DFT results

compound, symmetry, case, experiment, functional, remark, result
AlGaNAs, P3m1, "neutral Li at an interstitial site, 32-atom supercell, elemental reference states", -, PBE+D2, doubtful: it includes the strain energy of another functional's geometry, formation energy -0.44 eV
2H-silicon carbide, -, "(11-20) surface plane, slab thickness 9.2 Å, H-passivated", -, PET-OMAD-S (machine-learned potential), -, surface formation energy with respect to the bulk and H2 molecules -0.025 J m⁻²
AlInAsSb, P3m1, "neutral vacant Sb site, calculated in a cell of 36 atoms", -, PBE, -, theoretical max. energy gap near EF 0.516 eV; theoretical highest occupied to lowest unoccupied eigenvalue gap 0.000 eV
orthorhombic NiGe, Pnma, -, -, PW91, doubtful: it includes the strain energy of another functional's geometry, formation enthalpy -0.29 eV atom⁻¹
Ge2BiSbTeSe4, Cm, -, -, PBE, -, average volume per atom 29.7 Å^3/atom
CoFe4, C2/m, "(100) surface plane, t_film = 6.9 Å", -, PBEsol, doubtful, electronic DOS in a window of about ±0.2 eV centered on the Fermi energy 1.950 states/eV per atom
MnP-type PtGe, Pnma, -, volume 16.08 Å³/atom (diffraction), PBEsol, -, average volume per atom 16.2 Å^3/atom
AlB2-type Al2Th, -, "(11-20) surface plane, t_film = 6.6 Å", -, r2SCAN+rVV10, -, work function φ 4.17 eV